Computed values

According to rev-vdW-DF2, Mn2Mo3O8 (P63mc) has a m_spin(Mn) of 3.87 μB and a m_spin(Mo) of 0.01 μB. In experiments on Mn2Mo3O8 (P63mc), the ordered moment is 4.3 μB (for Mn, 4.2 K, neutron powder diffraction).
At the rVV10 level, SrMn₂As₂ (P3̄m1) shows a m_spin(Mn) of 3.47 μB. Measurements on SrMn2As2 (P-3m1) find an ordered moment of 3.6 μB (trigonal CaAl2Si2-type, for Mn, neutron diffraction).
According to MS2, BaMnF₄ (Cmc2₁) has a m_spin(Mn) of 4.14 μB. When it is measured, the ordered moment is 4.8 μB (for Mn, neutron diffraction).
According to r2SCANh, Mn₃Ta₂O₈ (I4₁/a) has a m_spin(Mn) of 4.27 μB.
According to B3LYP, scacchite (MnCl₂) (R3̄m) (remark: it relaxed far from the starting structure) has a m_spin(Mn) of 4.50 μB.
At the DFT-r2SCAN level, C1b MnPtSn shows a m_spin(Mn) of 4.10 μB. In experiments on it, the ordered moment is 3.52 μB (cubic half-Heusler, for Mn, 2 K, powder neutron diffraction).
At the PBEsol with its own U and V level, Mn2ZnAs2 (P-3m1) (on the r2SCAN structure) shows a m_spin(Mn) of 4.26 μB.
According to rev-vdW-DF2, alabandite (MnS) has a m_spin(Mn) of 3.33 μB. Measurements on it find an ordered moment of 5 μB (α, for Mn, low temperature, neutron diffraction).
At the DFT-HSE06 level, alpha-MnSO₄ shows a m_spin(Mn) of 4.24 μB. As measured, it has an ordered moment of 4.8 μB (for Mn, at 4.2 K, by neutron diffraction, on a polycrystal).
According to rVV10, ScMn₂ Laves phase has a m_spin(Mn) of 1.30 μB.
According to revPBE+D3, K₂Mn(SO₄)₂·2H₂O (P1̄) (remark: D3 may have made this false) has a m_spin(Mn) of 4.20 μB.
At the DFT-HSE06 level, Heusler Ru₂MnGe shows a m_spin(Mn) of 3.78 μB. Measurements on it find an ordered moment of 3.8 μB (for Mn, neutron diffraction).
According to DFT-PBE, h-YMnO₃ (P6₃cm) has a m_spin(Mn) of 3.06 μB. When it is measured, the ordered moment is 3.3 μB (for Mn, 10 K, neutron powder diffraction).
According to r2SCAN+D3, MnSiO₃ clinopyroxene (remark: D3 may have made this false) has a m_spin(Mn) of 4.17 μB.
According to PBE+D3, Sm₂Mn₃Sb₄S₁₂ (C2/m) (remark: D3 may have made this false; 4f moments left out) has a m_spin(Mn) of 3.95 μB.
According to HSE06+D3, chalcopyrite MnGeP₂ (remark: D3 may have made this false) has a m_spin(Mn) of 4.12 μB.